First-principles data

AM05 gives Sn4Sr2Te5S (space group C2/m) a volume per atom of 31.9 Å^3/atom.

r2SCAN gives GaNiSrGe2 (space group I4mm) a volume per atom of 19.1 Å^3/atom.

PBEsol gives SrMg2PtCd (space group I4mm) a volume per atom of 23.9 Å^3/atom.

HISS gives RhNaF6 (space group R-3) a volume per atom of 13.7 Å^3/atom.

In the lab, unstrained KLaS2 (R-3m) shows a volume of 28.79 Å³/atom (300 K, diffraction). PBEsol predicts that KLaS2 (space group R-3m) (-1.5% uniaxial strain along [1-100]) has a volume per atom of 28.0 Å^3/atom.

HSE06 predicts that Ga5N2AsSb2 (space group Cm) has a volume per atom of 19.4 Å^3/atom.

PBEsol gives Sn2PtCuSr (space group I-4m2) a volume per atom of 22.8 Å^3/atom.

SevenNet-l3i5 (machine-learned potential) gives AgPF4 (space group P4/mmm) a volume per atom of 12.9 Å^3/atom.

PET-OMat-S (machine-learned potential) predicts that Li2RbAsBr6 (space group R-3) has a volume per atom of 33.6 Å^3/atom.

HSE06 gives AuCs3Br2 (space group I4/mmm) a volume per atom of 50.2 Å^3/atom.

PET-OMAD-S (machine-learned potential) predicts that Al2InSc2N5 (space group R-3m) (P = 8 GPa) has a volume per atom of 9.9 Å^3/atom.

HSE06 gives Zn2Pd (space group Fm-3m) a volume per atom of 17.5 Å^3/atom.

r2SCAN+SOC predicts that Ag2Cu3Ni (space group P-3m1) (uniaxial [0001] strain of +1%) has a volume per atom of 13.4 Å^3/atom.

r2SCAN gives AlRuNb4C2 (space group P-6m2) a volume per atom of 14.2 Å^3/atom.

SevenNet-0 (machine-learned potential) predicts that β-ZrBaP2O8 has a volume per atom of 15.8 Å^3/atom.

PET-OMAD-S (machine-learned potential) gives InSH (space group P-6m2) a volume per atom of 14.2 Å^3/atom.